[r²SCAN+rVV10] GdBi2O4Br (P4/mmm): E_f = -2.19 eV atom⁻¹
[r²SCAN] hexagonal Mg2Ni, spin-restricted: E_f = -0.12 eV atom⁻¹ [experimental value: Mg2Ni (P6222): formation enthalpy -39.7 kJ/mol (by calorimetry)]
[r²SCAN+rVV10] trigonal HgAsO3 (#162): E_f = -1.09 eV atom⁻¹
[r²SCAN] rhombohedral Li5Be4N3 (#166): E_f = -0.71 eV atom⁻¹
[GGA-PBE] Hf4V2O11 (C2/m): E_f = -2.98 eV atom⁻¹
[r²SCAN] YInF6 (R-3): E_f = -3.59 eV atom⁻¹
[r²SCAN] tetragonal CuFe2InSe4 (#121): E_f = -0.43 eV atom⁻¹
[HSE] dolomite CaMg(CO3)2 (R-3): E_f = -2.24 eV atom⁻¹ [experimental value: formation enthalpy -2326.3 kJ/mol (298.15 K)]
[r²SCAN] tetragonal CaMg2F6 (#139): E_f = -3.83 eV atom⁻¹
[r²SCAN+U+rVV10] monoclinic Cs2CrSnCl6 (#15): E_f = -1.70 eV atom⁻¹
[r²SCAN] rhombohedral Y2MnCo3 (#166): E_f = -0.09 eV atom⁻¹
[r²SCAN] Ta3Sb (Pm-3n): E_f = -0.16 eV atom⁻¹
[r²SCAN+rVV10] Bi2CdS4 (I-42d): E_f = -0.48 eV atom⁻¹
[r²SCAN+U] corundum-type Co2O3: E_f = -1.18 eV atom⁻¹
[GGA-PBE] monoclinic K2PdO3 (#12): E_f = -0.88 eV atom⁻¹
[HSE] tetragonal TlAgI2 (#140): E_f = -0.56 eV atom⁻¹
[r²SCAN+U] tetragonal Cs3Mn2F6 (#139): E_f = -2.71 eV atom⁻¹
[r²SCAN+D4] trigonal As3SeCl (#157): E_f = -0.26 eV atom⁻¹
[r²SCAN] AgIrF6 (P-1): E_f = -1.61 eV atom⁻¹
[GGA-PBE] hexagonal Cs6Pd2Pt (#174): E_f = 0.04 eV atom⁻¹
[r²SCAN+rVV10] triclinic Bi2ZnTiO6 (#1): E_f = -2.02 eV atom⁻¹
[GGA-PBE] orthorhombic CaCuIn2 (#63): E_f = -0.33 eV atom⁻¹
[r²SCAN+rVV10] Na2CdSe2 (Ibam): E_f = -1.03 eV atom⁻¹
[r²SCAN] tetragonal Zr2CoRu5B2 (#127): E_f = -0.53 eV atom⁻¹
[HSE] Cs2KYF6 (Fm-3m): E_f = -3.46 eV atom⁻¹
[HSEsol] CsAu3Te2 (P-3m1): E_f = -0.41 eV atom⁻¹
[GGA-PBE] anti-Ruddlesden–Popper Ba4As2O (#139): E_f = -1.53 eV atom⁻¹
[r²SCAN+rVV10] monoclinic K2Ti3O7 (#11): E_f = -3.09 eV atom⁻¹
[HSE] KMn4NCl6 (Pma2): E_f = -1.45 eV atom⁻¹
[HSE] rhombohedral CdFeO3 (#148): E_f = -1.11 eV atom⁻¹
[r²SCAN] RbAgF5 (P21): E_f = -1.66 eV atom⁻¹
[r²SCAN] Tl2MnFe2S5 (Imm2): E_f = -0.62 eV atom⁻¹